Computed values

DFT (PBEsol) predicts that SbGa2AlN4 (space group P-42m) has a V/N of 12.8 A^3/atom.
DFT (PBEsol) gives InCuOTe (space group Pmm2, #25) a V/N of 20.4 A^3/atom.
DFT-LDA predicts that Ge₅SSeTe₃ (space group Cm, #8) (+1% [010] uniaxial strain) has a V/N of 23.8 A^3/atom.
DFT (PBE) predicts that PbFCl-type lanthanum oxide iodide has a V/N of 29.4 A^3/atom. Experiment gives it a volume of 26.12 Å³/atom (diffraction).
DFT (PBE) predicts that W₄CoP (space group P4/mcc, #124) has a V/N of 14.2 A^3/atom.
AM05 gives CoNiAl₂ (space group P4/mmm, #123) a V/N of 11.5 A^3/atom.
Stillinger-Weber (force field) predicts that CdZnS₂ (space group P3m1, #156) (+1% biaxial strain parallel to (101̄0)) has a V/N of 22.4 A^3/atom.
DFT (PBE) predicts that Ge₂N₂O (space group Cmc2₁, #36) (-0.5% biaxial strain parallel to (001)) has a V/N of 14.2 A^3/atom. Experimentally, unstrained Ge2N2O (Cmc21) has a volume of 13.68 Å³/atom (diffraction).
rev-vdW-DF2 gives HgRuP₂ (space group R3m, #160) (under an applied pressure of 1.5 GPa) a V/N of 20.8 A^3/atom.
SevenNet-0 (machine-learned potential) predicts that GaInO₃ (space group R3c, #161) has a V/N of 11.5 A^3/atom. In the lab, GaInO3 (P63/mmc) shows a volume of 11.42 Å³/atom (diffraction).
GFN1-xTB (tight binding) predicts that r-BN (space group R3m) has a V/N of 9.2 A^3/atom. In experiments on BN (F-43m), the volume is 5.91 Å³/atom (diffraction).
rigid-ion Morse (force field) predicts that SnGeO₄ (space group Cmmm, #65) (+1% [001] uniaxial strain) has a V/N of 10.7 A^3/atom.